Computed values

MgTaAu6 (space group P4/mmm), biaxially strained by +2.4% in the (100) plane / HSE06 / volume: 17.7 Å³ per atom
rock-salt CeN, biaxially strained by -0.5% in the (111) plane / LAK / volume: 16.5 Å³ per atom [observed: unstrained CeN (Fm-3m): volume 15.73 Å³/atom (diffraction)]
RuNiAl2 (space group P4/mmm) / r²SCAN / volume: 12.6 Å³ per atom
tetragonal Cu2CdGeSe4 / WC / volume: 22.8 Å³ per atom
Na3TaF8 (space group C2/c) / GGA-PBEsol / volume: 12.4 Å³ per atom [observed: volume 12.42 Å³/atom (diffraction)]
Ba2CdSe2F2 (space group P-4m2) / r²SCAN / volume: 25.1 Å³ per atom
Sc2Ru6B (space group Fm-3m) / r²SCAN-L / volume: 14.4 Å³ per atom
PbTl2Se2O8 (space group R-3m) / MS0 / volume: 16.8 Å³ per atom
SnReSe4 (space group P2/m) / optB88-vdW / volume: 24.5 Å³ per atom
TaNbS4 (space group P2/m) / r²SCAN+D3(BJ) / volume: 19.8 Å³ per atom
TiNbSn2As2 (space group P4mm) / TM (remark: doubtful: the cell isn't fully relaxed) / volume: 19.5 Å³ per atom
TaCo (space group Pm-3m) / MS2 (remark: not the ground state) / volume: 14.3 Å³ per atom
Ti4Ga2GeC (space group P-3m1) / r²SCAN / volume: 15.1 Å³ per atom
Fe10CoPt (space group P-1) / PET-OMat-S (machine-learned potential) / volume: 12.1 Å³ per atom
In6N4PAs (space group P3m1), biaxially strained by -1% in the (0001) plane / GGA-PBEsol / volume: 18.5 Å³ per atom
MoCl3 (space group Pm-3m) / PET-OMAD-S (machine-learned potential) / volume: 26.3 Å³ per atom [observed: MoCl3 (C2/c): volume 22.32 Å³/atom (diffraction)]
CaSrTi2O6 (space group I-42m), at a pressure of 4 GPa / MACE-MPA-0 (machine-learned potential) / volume: 11.6 Å³ per atom
Zr8Co3Cu (space group C222) / vdW-DF2 / volume: 19.7 Å³ per atom
wurtzite GaSb (space group P6_3mc) / rev-vdW-DF2 / volume: 30.1 Å³ per atom
BaCa3S4 (space group Cmmm), ordered Cmmm structure / PET-OMat-S (machine-learned potential) / volume: 26.0 Å³ per atom
D019 Fe3Ga (space group P6_3/mmc), biaxially strained by +3% in the (0001) plane / GAM (remark: doubtful) / volume: 13.3 Å³ per atom [observed: unstrained Fe3Ga (Pm-3m): volume 12.67 Å³/atom (diffraction)]
O (space group P42/mnm) / HSE06+D3 / volume: 19.1 Å³ per atom
Ta3NbW2Ag2 (space group Pmm2), at a pressure of 6 GPa / r²SCAN / volume: 16.8 Å³ per atom
Pb3Si3N8 (space group P-6), biaxially strained by -0.8% in the (0001) plane / GGA-PBEsol / volume: 13.5 Å³ per atom
CdHg2Zn2Se5 (space group R3m) / Stillinger-Weber (force field) / volume: 25.7 Å³ per atom
MnN2Se2 (space group P-3m1) / r²SCAN+rVV10 / volume: 21.5 Å³ per atom
In4GeS3 (space group I4/mmm), at a pressure of 1 GPa / r²SCAN / volume: 21.8 Å³ per atom
PbGe3Te4 (space group R-3m) / r²SCAN / volume: 28.6 Å³ per atom
Ru6Al5Sn (space group Cmmm) / PET-MAD-S 1.6 (machine-learned potential) / volume: 13.8 Å³ per atom
Ni2AuAl5 (space group P2) / EAM (force field) / volume: 15.5 Å³ per atom
CrAl4 (space group I4/m), ferromagnetic / GGA-PBEsol / volume: 14.3 Å³ per atom
D019 MoIr3, uniaxially strained by +1.5% along [1-100] / GGA-PBEsol / volume: 14.3 Å³ per atom [observed: unstrained MoIr3 (P63/mmc): volume 14.29 Å³/atom (diffraction)]